Simulation summary

We ran GGA-PBEsol on VCrB2 [Amm2, No. 38] (at a pressure of 10 GPa) and found that its lowest optical-branch frequency at the BZ center (negative for an imaginary mode) is 290.1 cm^-1. When ScAl2Si [I4/mmm, No. 139] is calculated with r²SCAN, the formation energy is -0.41 eV atom⁻¹. We ran HSEsol on SiC (silicon carbide) [P3m1, No. 156] and found that its computed energy band gap is 2.58 eV. Measurements on SiC (α (wurtzite), P63mc) find a band gap of 3.3 eV (indirect). When hcp indium is calculated with GGA-PBEsol, the phonon-limited basal-plane resistivity at 300 K is 12.16 μΩ-cm, the c-axis electron-phonon resistivity at 300 K is 9.136 μΩ-cm and the mean free path l_e of conduction electrons at 300 K is 6.981 nm. When In (I4/mmm) is measured, the resistivity is 8.33 μΩ cm (in the basal plane, 298 K). When In (tetragonal, I4/mmm) is measured, the resistivity is 8 μΩ cm (single crystal, along c, 298 K). When Si3C2 [Cm] (-0.8% biaxial strain in the (001) plane) is calculated with MEAM (force field) (remark: doubtful: it relaxed to a cell whose proportions differ from the given one's by over 8%), the V/N is 11.6 Å^3/atom. When In4GaAl3Sb8 [I-4m2, No. 119] is calculated with PET-MAD-S 1.6+D3(BJ) (machine-learned potential), the stiffness matrix element C44 is 30.47 GPa, the Poisson's ratio from the Hill-averaged bulk and shear moduli is 0.293, the H_V (empirical estimate) is 3.433 GPa, the polycrystalline longitudinal sound velocity is 3.862 km/s, the transverse sound velocity v_t of the polycrystalline aggregate is 2.089 km/s and the Θ_D (elastic) is 219.7 K. We ran GGA-PBEsol on Zr3V3SiAs2 [P-62m] (remark: without LO-TO splitting) and found that its highest-frequency Γ mode without LO–TO splitting is 431 cm^-1. When Rb2Au6SiGe [R3m, No. 160] is calculated with LDA, the formation energy is -0.21 eV atom⁻¹. When C4O6 [P21/c] (at 4 GPa) is calculated with HSE06+D3(BJ) (remark: without LO-TO splitting), the highest-frequency Γ mode without LO–TO splitting is 1961 cm^-1. When BaSrLa2Ag8 [Immm, No. 71] is calculated with r2SCAN+SOC, the D(E) averaged from about 0.4 eV below to about 0.4 eV above E_F is 0.615 states/eV per atom. When RuCuP [F-43m] (on the lattice of RuPdP) is calculated with GGA-PBEsol, the D(E) averaged from about 0.2 eV below to about 0.2 eV above E_F is 0.521 states/eV per atom and the average Fermi velocity is 5.894 10⁵ m/s. When Hg3SnSeTe3 [P4/mmm] (on the lattice of Pb3SnSeTe3) is calculated with HSEsol, the computed energy band gap is 0.00 eV. When Ga2Al3P2Sb3 [R3m, No. 160] (at a pressure of 1.5 GPa) is calculated with HSE, the V/N is 24.9 Å^3/atom. We ran HSE on Ti2WNi [P4/mmm, No. 123] and found that its D(E) averaged from about 0.2 eV below to about 0.2 eV above E_F is 0.618 states/eV per atom and its average Fermi velocity is 4.740 10⁵ m/s. We ran GGA-PBEsol on Rb2TeO4 (rubidium tellurate) [I4/mmm, No. 139] and found that its lowest optical-branch frequency at the BZ center (negative for an imaginary mode) is 94.44 cm^-1, its mean electronic dielectric constant ε_∞ is 3.805, its n_∞ (orientational average) is 1.951 and its linear birefringence (e-ray index minus o-ray index) is -0.200. When HgZn3S3Te [R3m] (+1.6% uniaxial strain along [1-100], other dimensions held) is calculated with PET-MAD-S 1.6+D3(BJ) (machine-learned potential), the lowest optical-branch frequency at the BZ center (negative for an imaginary mode) is 19.06 cm^-1. When GeSi6C [R3m, No. 160] (at a pressure of 5 GPa) is calculated with r²SCAN, the V/N is 17.3 Å^3/atom. When Cu2In [C2/c, No. 15] is calculated with GGA-PBEsol, the formation energy is 0.05 eV atom⁻¹. When Cu2In (η, P63/mmc) is measured, the formation enthalpy is -24 kJ/mol. We ran GGA-PBEsol on Ga3AlN2P2 [P3m1, No. 156] (+1.5% [11-20] uniaxial strain, lateral dimensions fixed) and found that its D(E) averaged from about 0.2 eV below to about 0.2 eV above E_F is 0.088 states/eV per atom, its E_strain is 1.766 meV/atom and its uniaxial stress (+ tensile, − compressive) is 2.453 GPa. When Lu2TaNbSe8 [P2, No. 3] is calculated with GGA-PBEsol, the largest normal-mode wavenumber at the simulation cell's Brillouin-zone center is 277.5 cm^-1. When In3GaAs4 [P-4m2] is calculated with evGW@r2SCAN, the computed minimum direct band gap is 0.464 eV. As measured, In3GaAs4 (alloy, F-43m) has a band gap of 0.57 eV (13 K, photoluminescence). When YInS3 [Pnma, No. 62] is calculated with GGA-PBEsol, the V/N is 21.4 Å^3/atom. When Y2HfIn2 [Immm, No. 71] is calculated with TM (remark: doubtful: it includes the strain energy of another functional's geometry), the formation energy is -0.28 eV atom⁻¹. When hexagonal gallium(III) sulfide (+2% equibiaxial strain in (0001), other strain components zero) is calculated with GW (G₀W₀@PBEsol), the computed minimum direct band gap is 3.015 eV. Experiment gives unstrained Ga2S3 (Cc) a band gap of 3.2 eV.